Calculated properties

Compound & Symmetry & System & measured & Functional & Remark & Result \\
\hline
Ba2Al3FeO8 & P3 & - & - & HSE06 & - & formation energy from the elements -2.9 eV/atom \\
Ag2CoAl3 & P4/mmm & - & - & WC & - & mean atomic volume 14 Å^3/atom \\
WCu$_{5}$ & #38 & - & - & PBEsol & - & theoretical band gap 0.0 eV \\
NiCo$_{2}$Ge$_{2}$ & #127 & under 5 GPa & - & vdW-DF-C09 & - & average DOS within approximately ±0.2 eV of the Fermi level 0.683 states/eV per atom \\
Nb3Fe2Cu & P4/mmm & - & - & PBEsol & - & net magnetization 0.3 μB/atom \\
Mo2FeGaN & P4/mmm & on the lattice of Cr2FeGaN & - & r2SCAN & doubtful: a control may not isolate what it is meant to, or may not be quite as described & net magnetization 0.3 μB/atom \\
CoPd3Au2Sn8 & Pm & - & - & GAM & - & average DOS within approximately ±0.4 eV of the Fermi level 0.428 states/eV per atom \\
SnSi7C2 & Cm & +0.8% biaxial strain in the (001) plane & - & PBEsol & - & average DOS within approximately ±0.2 eV of the Fermi level 0.060 states/eV per atom; energy relative to the unstrained structure 1.427 meV atom⁻¹; mean in-plane stress (negative in compression) 1.725 GPa \\
Ba$_{3}$FeTa$_{2}$O$_{9}$ & #164 & - & - & CHGNet 0.3.0 (machine-learned potential) & - & mean atomic volume 14 Å^3/atom \\
CuPbF6 & R-3 & - & - & PBEsol+DMFT & - & max. long-lived d moment (PM state) 0.946 Bohr magnetons; highest instantaneous on-site magnetic moment of the d electrons 0.983 Bohr magnetons \\
Mg$_{2}$CdS$_{2}$Te & #36 & (001) plane strained biaxially by +3% & - & r²SCANh & - & theoretical E$_{g}$ (direct) 3.124 eV \\
Cs$_{2}$BaCdAs$_{2}$ & #49 & - & - & r2SCAN & - & mean atomic volume 38 Å^3/atom \\
Pb3STe2 & Immm & +3% biaxial strain in the (010) plane, other dimensions held & - & PBEsol & doubtful & electron effective mass m* 0.14 m_0 \\
TaCo$_{2}$ & #227 & - & - & PBEsol & - & spin polarization near E$_{F}$ -16.28 %; highest spin magnetic moment among all atomic sites 0.305 Bohr magnetons \\
C$_{29}$H$_{23}$OP & #9 & under 0.5 GPa & - & rVV10 & - & distance from O to its farthest first-shell neighbor 1.513 Å; volume change -3.593 % \\
B20-type MnGe & - & uniaxial [001] strain of -3% & unstrained MnGe (cubic B20 (FeSi type), P213): saturation moment per atom 1 μB (ceramic, high-field magnetisation) & r2SCAN & - & net magnetization 1.1 μB/atom \\
ScV$_{2}$B$_{6}$ & #191 & ordered, space group P6/mmm, 42% unlike pairs & - & OFR2 & - & average DOS within approximately ±0.4 eV of the Fermi level 0.307 states/eV per atom; ΔE relative to the P6/mmm ordered structure (50% unlike pairs) -16.64 meV atom⁻¹ \\
PbSn$_{2}$Se$_{3}$ & #71 & (001) plane strained biaxially by +1.5% & - & HSE06 & - & mean atomic volume 28 Å^3/atom \\
Ga$_{2}$Se$_{2}$S & #160 & - & - & vdW-DF-cx & doubtful: the cells may differ in a second way, such as a distortion that only some of them made, so their differences needn't come from the stated change & electron effective mass m* 0.11 m_0 \\
CaInI$_{3}$ & #160 & - & - & PBEsol & - & ⟨ε$_{∞}$⟩ 4.034; orientationally averaged refractive index in the long-wavelength limit 2.009; birefringence Δn (n$_{e}$ − n$_{o}$) -0.015 \\
HgSe$_{2}$ & #225 & - & - & vdW-DF3-opt1 & - & average DOS within approximately ±0.2 eV of the Fermi level 0.867 states/eV per atom; average v$_{F}$ 5.962 10⁵ m/s \\
C$_{2}$As$_{2}$F$_{12}$N$_{2}$Te$_{4}$ & #14 & under 4 GPa & - & r²SCAN+D3(BJ) & - & lowest zone-center optical phonon frequency (negative if imaginary) 24.72 cm-1 \\
TaMo$_{2}$Te$_{6}$ & #12 & - & - & rVV10 & - & mean atomic volume 27 Å^3/atom \\
Li$_{2}$GaMnSe$_{4}$ & #10 & non-spin-polarized & - & PBEsol & - & mean atomic volume 18 Å^3/atom \\
U$_{2}$NBiSe$_{2}$ & #115 & - & - & SevenNet-0 (machine-learned potential) & - & formation energy from the elements -0.5 eV/atom \\
MnNiSn & #216 & - & - & LDA & - & average DOS within approximately ±0.2 eV of the Fermi level 0.497 states/eV per atom; average v$_{F}$ 4.825 10⁵ m/s; spin polarization near E$_{F}$ 36.66 %; highest spin magnetic moment among all atomic sites 3.019 Bohr magnetons \\
Cu$_{3}$Ag$_{3}$In$_{2}$ & #166 & (10-10) plane strained biaxially by -3% & - & PBEsol & - & mean in-plane stress (negative in compression) -5.071 GPa \\
GeH$_{3}$Cl & #36 & under 3 GPa & - & GLLB-SC & doubtful & orientationally averaged effective hole mass (harmonic average) 1.205 m_0 \\
NiZrGeAs & #129 & - & - & PET-OMat-S (machine-learned potential) & - & C$_{44}$ 86.45 GPa; ν (Hill average) 0.237; longitudinal acoustic velocity (polycrystalline average) 5.551 km/s; polycrystalline transverse sound velocity 3.257 km/s; Debye temperature (elastic) 424.2 K \\
In$_{5}$Bi$_{3}$S$_{3}$ & #25 & - & - & PBEsol & - & 589 nm reflectivity 37.74 %; k (589 nm) 1.722; optical constant n at 193 nm 1.051; k (193 nm) 1.702 \\
Al2Te3 & I41md & - & Al2Te3 (phase not stated): band gap 2.5 eV & HSE06 & - & theoretical band gap 2.4 eV \\
AgIrCu$_{2}$Al$_{2}$ & #42 & - & - & optB88-vdW & - & formation energy from the elements 0.0 eV/atom \\